First-principles data

Pb$_2$FeNbO$_6$ [Fm$\bar{3}$m] by LDA (remark: not the ground state) → net spin moment 0.5 μ_B/atom
InGa$_6$As$_7$ [R3] by HSE06 → calculated minimum direct band gap 1.103 eV, reciprocal of the direction-averaged inverse hole effective mass 0.121 m_0
Fe$_3$Al [I4/mmm], -3% equibiaxial strain in (001) by r²SCAN+SOC → net spin moment 1.8 μ_B/atom [lab value: unstrained Fe3Al (Fm-3m): saturation moment per atom = 1.3 μB]
C$_4$Si [R3m], uniaxial [0001] strain of -2.4% by r²SCAN → a 2.776 Å, unit-cell parameter c 33.42 Å, ρ$_{calc}$ 3.400 g/cm3, mean NN distance 1.592 Å, minimum first-shell coordination distance d$_{min}$ of Si 1.753 Å, longest Si–X distance (X = first-shell neighbor) 1.845 Å
CoPtAs [P4/nmm] by PBEsol → enthalpy of formation -0.2 eV/atom
Sn$_6$H$_{16}$O$_4$P$_2$ [P$\bar{1}$], (100) biaxial strain, ε$_∥$ = +1.5%, ε$_⊥$ = 0 by r²SCAN → effective mass of electrons 0.60 m_0
TiNi$_3$SiGe [P$\bar{6}$m2], P = 6 GPa by vdW-DF2 → density of states N(E) averaged over approximately E$_F$ ± 0.2 eV 0.752 states/eV per atom
gray As [R-3m], +1% uniaxial strain along [1-100] by rVV10 → volume 24 Å³ per atom [lab value: unstrained As (R-3m): volume = 21.33 Å³/atom (78 K, diffraction)]
Hf3TiS6Se2 [C2/m] by r²SCAN+rVV10 → ρ$_{calc}$ 5.804 g/cm3, mean NN distance 2.516 Å, a 24.50 Å, b 3.610 Å, unit-cell parameter c 6.244 Å, conventional-cell β 104.6 deg
Nb$_{11}$W [Immm], P = 10 GPa by PET-MAD-S 1.6 (machine-learned potential) → volume 17 Å³ per atom
MnPtCu$_2$ [P4/mmm], P = 2.5 GPa by PBEsol+DMFT → long-time d-shell moment in the paramagnet (maximum over sites) 3.833 μB, largest unscreened (instantaneous) d-shell local moment 3.933 μB
MgSn$_3$C [Pm$\bar{3}$m] by HSE06 → density of states N(E) averaged over approximately E$_F$ ± 0.2 eV 0.483 states/eV per atom
GeBr4 [I-42m], at 6 GPa by r²SCAN+D3(BJ)-ATM (remark: doubtful) → reciprocal of the direction-averaged inverse hole effective mass 0.680 m_0
CaRh2Sn7 [I4/mmm] by PBEsol → calculated bandgap 0.0 eV
HfPtS$_3$Te [P3m1], in the unit cell of TiPtS$_3$Te by r²SCAN+rVV10 → mean NN distance 2.506 Å, mean bond length between the Hf site and its 6 nearest neighbours 2.530 Å
CrIr$_4$Rh$_2$Pd [P$\bar{4}$m2] by r²SCAN → calculated bandgap 0.0 eV